Simulation summary

With LDA, we obtain for monoclinic SnH₂F₂ (C2/c) (at p = 1 GPa) a calculated energy band gap of 4.52 eV.

Calculations on orthorhombic Hg₅STe₄ (Imm2) with GGA-PBEsol yield a formation enthalpy of -0.14 eV/atom.

Calculations on tetragonal In₄BP₅ (I-4m2) with r²SCAN yield a hole effective mass mh* harmonically averaged over directions of 0.177 m0, a shear modulus (VRH average) of 34.95 GPa, a VRH-averaged elastic modulus E of 91.09 GPa, a C11 of 129.8 GPa and a C12 of 35.19 GPa.

With GW (G₀W₀@HSE06), we obtain for triclinic C₁₆H₄Cl₄N₄ (P-1) a calculated energy band gap of 3.37 eV.

Calculations on RbErS2 (R-3m) (at 2 GPa) with GGA-PBEsol yield a mean atomic volume of 25.1 Å³ per atom. Measurements on RbErS2 (R-3m) at ambient pressure find a volume of 26.67 Å³/atom (293 K, diffraction).

Calculations on phi-AgIn₂ (I4/mcm) (+0.75% uniaxial deformation along [001]) with HISS yield a mean atomic volume of 22.5 Å³ per atom. In experiments on unstrained AgIn2 (I4/mcm), the volume is 22.17 Å³/atom (diffraction).

Calculations on trigonal V₂MoO₆ (P-31m) with revTPSS yield a D(E) averaged from about 0.2 eV below to about 0.2 eV above EF of 0.299 states/eV per atom, a spin polarization near the Fermi level of 88.99 % and a maximum local spin moment of 1.392 μ_B.

Calculations on AgAlSnSe4 (I-4) with PBEsol+D3 (remark: doubtful: it includes the strain energy of another functional's geometry) yield a formation enthalpy of -0.44 eV/atom.

Calculations on tetragonal CrPt₄Au₃ (I4/mmm) with PBEsol+DMFT yield a largest long-lived d-shell local moment in the paramagnetic state of 3.653 μ_B and a largest instantaneous d-shell magnetic moment of 3.860 μ_B.

With WC, we obtain for rhombohedral CsNa₂Au₃Sb₂ (R-3m) a lowest zone-centre optic mode frequency (negative when imaginary) of 30.34 cm⁻¹.

Calculations on hexagonal MoNi₇ (P-6m2) ((0001) biaxial strain, ε = -1%) with GGA-PBEsol yield a mean atomic volume of 10.8 Å³ per atom.

With LDA, we obtain for tetragonal Mo₂N (I4₁/amd) a formation enthalpy of -0.55 eV/atom. Experimentally, it has a formation enthalpy of -81.9 kJ/mol (at 298 K, by combustion calorimetry).